Computed values

PBE predicts that rhombohedral ZrSn3GeC3 [R3m, rhombohedral] has a cell volume per atom of 19.2 Å3/atom.
r2SCAN gives a neutral Ge vacancy (site 1 of 7) in Ge7Sn [Pmn21] (32-atom cell) a computed energy gap between occupied and unoccupied states of 0.000 eV.
PBE+D3(BJ) predicts that an isolated sheet of orthorhombic Cu2WS2Se2 [Fmm2, orthorhombic] (2-layer slab) (remark: doubtful) has an ionization potential (IP) of 5.05 eV.
LAK predicts that bismuth substituting for lead (Bi(Pb)) in clausthalite (PbSe) (25% Bi-doped) has a computed largest energy gap near the Fermi level of 0.524 eV and a computed energy gap between occupied and unoccupied states of 0.000 eV. In experiments on undoped PbSe (Fm-3m), the band gap is 0.27 eV (approximate).
PBEsol gives a (001) slab of monoclinic HfTiO4 [C2/m, monoclinic] (d_slab = 7.2 Å) a surface energy per unit area of 1.51 J/m^2.
SevenNet-0 (machine-learned potential) predicts that rhombohedral Mg8As4BrCl3 [R-3m, rhombohedral] has a cell volume per atom of 22.1 Å3/atom.
PBEsol gives a (110) film of RuIrSi2 (about 15 Å thick) an a-axis lattice constant of 4.218 angstrom, a b-axis lattice constant of 5.737 angstrom, a mean nearest-neighbour distance of 2.462 angstrom and a thickness excluding van der Waals radii of 12.80 angstrom.
PBEsol gives a (100) slab of monoclinic W2Mo3 [C2/m, monoclinic] (d_slab = 12.8 Å) a mean nearest-neighbour distance of 2.615 angstrom, a film thickness (nucleus to nucleus) of 11.18 angstrom and a minimum nearest-neighbour distance of 2.511 angstrom.
PBE gives zinc-blende CdS [F-43m, cubic] a cell volume per atom of 25.9 Å3/atom. In the lab, it shows a volume of 24.81 Å³/atom (diffraction).
SevenNet-0+D3(BJ) (machine-learned potential) gives monoclinic AlGaBP3 [Pm, monoclinic] an isotropic aggregate VP of 6.644 km/s, a vt (polycrystal) of 3.273 km/s and a θD from elastic constants of 426.1 K.
RPBE predicts that a (10-11) slab of rhombohedral PdIr [R-3m, rhombohedral] (d_slab = 9.4 Å) has a D(E) averaged from about 0.2 eV below to about 0.2 eV above EF of 1.283 states/eV per atom.
r2SCAN gives a (010) slab of orthorhombic Zn2SiO4 [Pbam, orthorhombic] (d_slab = 14.0 Å) a conduction band minimum below the vacuum level of 3.19 eV.
PBEsol gives a neutral platinum-site vacancy (V(Pt)) in monoclinic MnPt2Ni9 [P2/m, monoclinic] (vs. pure elements, 24 atoms/cell) an energy of formation of 2.13 eV.
PBE gives a (001) slab of face-centered cubic Rh (d_slab = 11.5 Å) a D(E) averaged from about 0.2 eV below to about 0.2 eV above EF of 1.522 states/eV per atom.
PBE gives a (111) slab of cubic Zr3Al [Pm-3m, cubic] (d_slab = 5.1 Å) a surface energy per unit area of 1.67 J/m^2.
r2SCAN+D3(BJ)-ATM predicts that a (11-20) slab of hexagonal LuThAl6 [P-6m2, hexagonal] (d_slab = 9.4 Å) has a D(E) averaged from about 0.2 eV below to about 0.2 eV above EF of 0.486 states/eV per atom.
PBE predicts that the (11-20) surface of Ga2AlPSb2 [P3m1] (8.4 Å film) has a conduction band minimum below the vacuum level of 3.90 eV.
PBE0@PBE predicts that an isolated sheet of monoclinic BiSb3Se3Te3 [Cm, monoclinic] (1-layer) has a computed lowest direct bandgap of 1.919 eV.
PBE predicts that a neutral oxygen-site vacancy (V(O)) (next to 1 Zr) in orthorhombic Pb2ZrTiO6 [Amm2, orthorhombic] (supercell size: 30 atoms) has a computed largest energy gap near the Fermi level of 1.508 eV and a computed energy gap between occupied and unoccupied states of 0.599 eV.
PBEsol gives orthorhombic TaNbAsP [Pmm2, orthorhombic] a D(E) averaged from about 0.4 eV below to about 0.4 eV above EF of 0.230 states/eV per atom.
r2SCAN gives a neutral Sn-on-Ge antisite (site 6 of 6) in SnGe6Si3 [R3m] (30-atom cell, from the pure elements) an energy of formation of 0.25 eV.
r2SCAN gives a (11-20) slab of trigonal AlWRu [P3m1, trigonal] (d_slab = 4.2 Å) a workfunction of 3.96 eV.
LDA predicts that a thin (110)-oriented layer of TiTaSi4 (~8 Å thick, indexed on the ordered crystal's axes) has a workfunction of 4.46 eV.
HSE06@PBE gives monoclinic ZnSiO3 [C2/m, monoclinic] a computed lowest direct bandgap of 4.822 eV.